Calculated properties

Experiment gives unstrained NbB2 (hexagonal, P6/mmm) a resistivity of 32 μΩ cm. When AlB2-type NbB2 (space group P6/mmm, hexagonal) (uniaxial strain ∥ [0001]: +0.5%) is calculated with DFT-r2SCAN, the electrical resistivity at 300 K is 10 μΩ cm.
We ran DFT-PBEsol on SbAlN2 (space group R-3m, rhombohedral) and found that its frequency of the lowest Γ-point optical mode (negative values denote imaginary frequencies) is -105.8 cm⁻¹.
We ran DFT-r2SCAN on Ru2IrNi (space group P3m1, trigonal) and found that its D(E) averaged from about 0.2 eV below to about 0.2 eV above EF is 0.950 states/eV per atom, its mean carrier speed at the Fermi energy is 4.125 10⁵ m/s, its Drude ħω_p (rms average over x, y and z) is 6.842 eV, its intraband plasma frequency ωp (E ∥ ab) is 7.108 eV, its intraband plasma energy for polarisation parallel to the c axis is 6.278 eV and its directionally averaged resistivity–mean free path product is 5.991 10⁻¹⁶ Ω m².
When BaAlGeH (space group P3m1) (+2% biaxial strain in the (0001) plane) is calculated with DFT-PBEsol, the aggregate compressional wave velocity VP is 4.506 km s⁻¹, the polycrystalline transverse sound velocity is 2.852 km s⁻¹ and the Debye temperature (elastic) is 337.6 K.
In experiments on BN (hexagonal, AA' stacking, P63/mmc), the highest zone-centre phonon is 1366 cm⁻¹ (Raman spectroscopy). We ran DFT-PBEsol on w-BN (space group P63mc, hexagonal) (remark: without LO-TO splitting) and found that its top zone-centre optical mode is 1117 cm⁻¹.
In experiments on ZrW2 (Fd-3m), the volume is 18.40 Å³/atom (diffraction). We ran PET-OMat-S (machine-learned potential) on C15 ZrW2 and found that its mean atomic volume is 19 Å³ per atom.
When ε-Ti2N (space group P42/mnm) (+3.6% biaxial strain in the (001) plane) is calculated with GFN1-xTB (tight binding), the strain energy per atom is 26.47 meV/atom and the mean in-plane stress σ∥ (positive = tensile) is 8.812 GPa.
When CdZnO2 (space group P3m1) is calculated with DFT-HSE06, the calculated min. direct gap is 1.467 eV.
When CdAgSb (space group F-43m, cubic) is calculated with DFT (LDA), the D(E) averaged from about 0.2 eV below to about 0.2 eV above EF is 0.306 states/eV per atom and the mean carrier speed at the Fermi energy is 9.391 10⁵ m/s.
When unstrained AlN (P63mc) is measured, the thermal conductivity is 260 W/(m K) (substrate ceramic), the thermal conductivity is 170 W/(m K) (packaging material) and the thermal conductivity is 170 W/(m K) (manufacturer's data). When w-AlN (uniaxial strain ∥ [1-100]: -3%) is calculated with DFT-PBEsol, the frequency of the lowest Γ-point optical mode (negative values denote imaginary frequencies) is 226.1 cm⁻¹, the κl,avg (300 K) is 325.3 W m-1 K-1, the phonon thermal conductivity perpendicular to the c-axis at 300 K is 338.7 W m-1 K-1, the c-axis lattice thermal conductivity at 300 K is 298.4 W m-1 K-1 and the orientation-averaged phonon thermal conductivity at 300 K for isotopically pure material is 325.7 W m-1 K-1.
We ran DFT-PBEsol on chalcopyrite NaPN2 (space group I-42d) (+3% biaxial strain in the (001) plane) (remark: without LO-TO splitting) and found that its top zone-centre optical mode is 1057 cm⁻¹.
We ran MS2 on SiGe (space group P-6m2, hexagonal) and found that its formation enthalpy is 0.0 eV/atom.
We ran GFN1-xTB (tight binding) on zinc-blende BAs (external pressure of 5 GPa) and found that its electron effective mass is 0.34 m_e.
When unstrained PtS (P42/mmc) is measured, the band gap is 0.64 eV (thermal gap). We ran DFT-r2SCAN on cooperite (PtS) (uniaxial strain ∥ [001]: +1.5%) and found that its calculated min. direct gap is 0.590 eV.
Experiment gives Pt (Fm-3m) a plasma energy of 5.1 eV. When Pt (space group Fm-3m, cubic) is calculated with DFT-r2SCAN, the D(E) averaged from about 0.2 eV below to about 0.2 eV above EF is 1.759 states/eV per atom, the mean carrier speed at the Fermi energy is 4.320 10⁵ m/s, the Drude ħω_p (rms average over x, y and z) is 8.848 eV and the directionally averaged resistivity–mean free path product is 3.603 10⁻¹⁶ Ω m².
When rock-salt HfN (space group Fm-3m) (-2.4% biaxial strain in the (110) plane) is calculated with DFT-PBE, the D(E) averaged from about 0.2 eV below to about 0.2 eV above EF is 0.287 states/eV per atom, the mean carrier speed at the Fermi energy is 11.07 10⁵ m/s, the strain energy per atom is 22.48 meV/atom and the mean in-plane stress σ∥ (positive = tensile) is -13.59 GPa.